Calculated properties

InS, sheet, -1.5% biaxial strain in its plane / DFT (PBEsol) / lowest ω_opt(Γ) (< 0 if imaginary) 40.47 1/cm
trigonal Cd₃HgZn₂Te₆ (cadmium mercury zinc telluride) (space group P3m1, no. 156), 1.5 GPa / DFT (PBE) / volume 33 Å^3/atom
SnSi4CGe4 (space group R3m), at 3 GPa / DFT-LDA / lattice parameter a 3.760 Å / c 46.95 Å / density 4.624 g/cm^3 / average nearest-neighbor distance 2.242 Å
cubic Heusler GaMn₃, [110] axis strained uniaxially by +3% / DFT (PBEsol) / density 8.316 g/cm^3 / average nearest-neighbor distance 2.467 Å / shortest Mn–neighbor distance in the first coordination shell 2.466 Å / distance from Mn to its farthest first-shell neighbor 2.493 Å / average Poisson strain -0.958 % [experiment: unstrained GaMn3 (tetragonal, I4/mmm): density = 7184 kg/m³ (300 K, from X-ray cell)]
rhombohedral Ti-Ta-W-Co compound Ti₂TaWCo₈ (space group R3m, no. 160), biaxial ε∥ = +1%, (0001) plane / DFT (PBE) / magnetic moment per atom 0.2 μB/atom
indium antimonide (InSb) / PW91 / B0 38 GPa [experiment: bulk modulus = 47.4 GPa (zincblende)]
orthorhombic SSe₃W₂ (space group Pmn2₁, no. 31) / rev-vdW-DF2 / volume 20 Å^3/atom
orthorhombic BaBiClO₂ (space group Cmcm, no. 63) / HSEsol / theoretical Eg (direct) 4.421 eV [experiment: band gap = 3.71 eV (powder, UV-vis diffuse reflectance)]
monoclinic WMoSi₄ (tungsten molybdenum silicide) (space group P2, no. 3), biaxial ε∥ = +3%, (001) plane / HSE06 hybrid DFT / theoretical Eg (direct) 0.834 eV
VReS4 (space group P-6m2) / DFT-LDA / DOS near EF (about ±0.2 eV) 0.800 states/eV per atom
CdZrO3 (space group Pm-3m), on the lattice of CaZrO3 / DFT (PBEsol) / theoretical VBM–CBM gap 0.0 eV
Au4Ni2Pd3Sb3 (space group P3m1) / vdW-DF / DOS near EF (about ±0.4 eV) 0.744 states/eV per atom / degree of spin polarisation around EF -24.98 % / maximum local spin moment 0.663 μB